Simulation summary

## TlAl2 (P-3m1)
SevenNet-l3i5 (machine-learned potential) results
remark: doubtful: it relaxed to a cell whose proportions differ from the given one's by over 8%
lowest zone-centre optic mode frequency (negative when imaginary): 27.23 1/cm

## LiInO (P4/mmm, tetragonal), biaxial ε∥ = -2.25%, (001) plane
r²SCAN results
average volume per atom: 12.7 Å3/atom

## hexagonal tantalum disilicide, under uniaxial strain of +3% in the [1-100] direction
SCAN results
average volume per atom: 14.6 Å3/atom
observed: unstrained TaSi2 (P6422): volume 14.47 Å³/atom (diffraction)

## GaInSe₂ (P6₃mc, hexagonal)
optB88-vdW results
formation enthalpy: -0.54 eV atom⁻¹

## Ni₄GeSi₃ (Pm, monoclinic), biaxial ε∥ = -2%, (001) plane
MACE-MPA-0 (machine-learned potential) results
elastic strain energy: 7.744 meV per atom
⟨σ∥⟩ (tension positive): -5.110 GPa

## YZn5 (P6/mmm)
PBEsol+SOC results
average DOS within approximately ±0.2 eV of the Fermi level: 0.318 states/eV per atom

## Nb₂W₂SSe₇ (P3m1, trigonal)
r²SCAN+D3(BJ) results
remark: doubtful
average DOS within approximately ±0.4 eV of the Fermi level: 0.368 states/eV per atom

## rocksalt titanium mononitride (Fm-3m, cubic), +2.4% (111) biaxial strain, out-of-plane dimension fixed
GFN1-xTB (tight binding) results
elastic strain energy: 18.44 meV per atom
⟨σ∥⟩ (tension positive): 11.54 GPa

## NiAs-type CuSn, under uniaxial strain of -1.5% in the [0001] direction
PET-OMat-S (machine-learned potential) results
lowest zone-centre optic mode frequency (negative when imaginary): 103.1 1/cm

## PbZnTe2 (R-3m)
PET-MAD-S 1.6 (machine-learned potential) results
average volume per atom: 28.8 Å3/atom

## Hf₂SrBaO₆ (P4/mmm, tetragonal), under uniaxial strain of +1% in the [110] direction
r²SCAN results
electron effective mass m*: 0.49 m_e

## ZnAuSc (P6₃/mmc, hexagonal)
PET-MAD-S 1.6 (machine-learned potential) results
remark: without LO-TO splitting
highest Γ-point phonon frequency: 259 1/cm

## Ta₂LiKO₆ (R3, rhombohedral)
MACE-MPA-0 (machine-learned potential) results
remark: without LO-TO splitting
highest Γ-point phonon frequency: 908 1/cm

## Cu₂Ag₂SeTe (P4mm, tetragonal)
PBEsol results
remark: without LO-TO splitting
highest Γ-point phonon frequency: 166 1/cm

## V₄Pb₂O₉F₂ (C2/m, monoclinic)
PBE+U results
magnetic moment per atom: 0.00 μB/atom

## TiZr₂HfO₈ (I-42m, tetragonal), under uniaxial strain of -3% in the [100] direction
SevenNet-l3i5+D3(BJ) (machine-learned potential) results
average volume per atom: 11.0 Å3/atom

## PtSiCSn (P3m1, trigonal), biaxial ε∥ = -0.75%, (0001) plane
rev-vdW-DF2 results
average DOS within approximately ±0.2 eV of the Fermi level: 0.282 states/eV per atom
elastic strain energy: 1.132 meV per atom
⟨σ∥⟩ (tension positive): -1.457 GPa

## In₆LaLi (P4/mmm, tetragonal)
PBEsol results
stiffness matrix element C33: 70.95 GPa
stiffness matrix element C44: 29.44 GPa

## TaNb3N4 (P-6m2), +0.5% biaxial strain in the (10-10) plane
PBEsol results
average volume per atom: 10.5 Å3/atom

## IrRu₂HfO₈ (P2/m, monoclinic)
SevenNet-l3i5 (machine-learned potential) results
GH: 82.97 GPa
aggregate Young's modulus Y (VRH): 224.2 GPa

## GeSb2SeTe3 (Imm2)
PET-MAD-S 1.6 (machine-learned potential) results
average volume per atom: 31.5 Å3/atom

## WCdMg₂O₆ (Imm2, orthorhombic)
LDA results
average volume per atom: 14.5 Å3/atom

## SrTiO₃ (STO) (R3m, rhombohedral)
rigid-ion Morse (force field) results
remark: doubtful
GH: 96.26 GPa
aggregate Young's modulus Y (VRH): 242.7 GPa
stiffness matrix element C11: 255.1 GPa
stiffness matrix element C12: 125.9 GPa
stiffness matrix element C44: 125.8 GPa
νH: 0.261
observed: SrTiO3 (Pm-3m): shear modulus 116.8 GPa, Young's modulus 285 GPa, Poisson's ratio 0.237

## CrF₃ (chromium trifluoride) (R-3c, rhombohedral)
r²SCAN results
hole conductivity effective mass (directional harmonic mean): 3.664 m_e
largest local spin magnetic moment μ_spin: 2.867 μB
observed: ordered moment 3 μB (for Cr, 4.2 K)

## Al₃GaN₄ (Pm, monoclinic), +2% (010) biaxial strain, out-of-plane dimension fixed
PBEsol results
theoretical E_gap: 3.08 eV
observed: Al0.75Ga0.25N (alloy, wurtzite, P63mc): band gap 5.25 eV (film, 300 K, deep-UV photoluminescence)

## MgZn3O4 (Pm)
PET-MAD-S 1.6 (machine-learned potential) results
average volume per atom: 11.8 Å3/atom

## fcc gold
EAM (force field) results
compression modulus: 180 GPa
observed: bulk modulus 166 GPa (298 K)

## GeSiP₂ (Cm, monoclinic), biaxial ε∥ = +3%, (010) plane
PBEsol results
average volume per atom: 17.4 Å3/atom

## Ga₂MgLiGe₂ (P3m1, trigonal)
MACE-MPA-0 (machine-learned potential) results
formation enthalpy: -0.15 eV atom⁻¹

## SrBaTe₂O₆ (Pm, monoclinic), biaxial ε∥ = +1%, (001) plane
LDA results
elastic strain energy: 1.044 meV per atom
⟨σ∥⟩ (tension positive): 1.192 GPa

## Ge2SiN4 (Pm)
LDA results
electron effective mass m*: 0.35 m_e

## FeAu2Ni4 (R-3m)
PBE results
average volume per atom: 13.4 Å3/atom